First-principles data

## Sr2TiSnO6 (space group P4/mmm)
DFT-PBE results
cell volume per atom: 13.2 Å³ per atom

## cubic Cs3AlF6 (space group Fm-3m, no. 225), +0.5% uniaxial strain along [110]
PET-MAD-S 1.6 (machine-learned potential) results
cell volume per atom: 19.8 Å³ per atom
lab value: unstrained Cs3AlF6 (Fm-3m): volume 20.26 Å³/atom (diffraction)

## rock-salt PbTe
GFN1-xTB (tight binding) results
cell volume per atom: 30.2 Å³ per atom
lab value: volume 33.73 Å³/atom (diffraction)

## Ba1 H2 (space group P42/mnm, no. 136)
MACE-MPA-0+D3(BJ) (machine-learned potential) results
cell volume per atom: 23.7 Å³ per atom
lab value: Ba1 H2 (Pnma): volume 18.54 Å³/atom (diffraction)

## Be1 C1 Sn1 Te1 (space group I212121, no. 24)
MACE-MPA-0 (machine-learned potential) results
cell volume per atom: 19.2 Å³ per atom

## As1 Na1 Zn1 (space group P4/nmm, no. 129)
PBE+D3(BJ) results
cell volume per atom: 19.5 Å³ per atom

## Li3 Sb1 (space group Fm-3m, no. 225)
DFT-r2SCAN results
cell volume per atom: 17.6 Å³ per atom
lab value: volume 17.75 Å³/atom (diffraction)

## Al3 As3 P1 Sb1 (space group Pm, no. 6)
DFT (LDA) results
cell volume per atom: 22.7 Å³ per atom

## Cd2 Mg5 O7 (space group C2/m, no. 12), -1% biaxial strain in the (001) plane
PET-OMat-S (machine-learned potential) results
cell volume per atom: 10.8 Å³ per atom

## Hf4 N5 Zr1 (space group I4/mmm, no. 139), +1% biaxial strain in the (001) plane
PET-MAD-S 1.6 (machine-learned potential) results
cell volume per atom: 11.9 Å³ per atom

## C1 F1 Na1 O3 Zn1 (space group P-6m2, no. 187), at 4 GPa
vdW-DF-cx results
cell volume per atom: 10.9 Å³ per atom

## Ag5FCl4 (space group I4/mmm)
PET-MAD-S 1.6 (machine-learned potential) results
cell volume per atom: 21.5 Å³ per atom

## tetragonal Nb4N3, -0.75% biaxial strain in the (110) plane
DFT-PBE results
cell volume per atom: 11.9 Å³ per atom

## La1 P1 Pb2 S6 (space group C2/m, no. 12)
DFT-PBE results
cell volume per atom: 24.1 Å³ per atom

## YScO3 (space group R-3c), at 1.5 GPa
MACE-MPA-0 (machine-learned potential) results
cell volume per atom: 12.6 Å³ per atom

## Ge4 S3 Se1 (space group Pm, no. 6)
rev-vdW-DF2 results
cell volume per atom: 21.5 Å³ per atom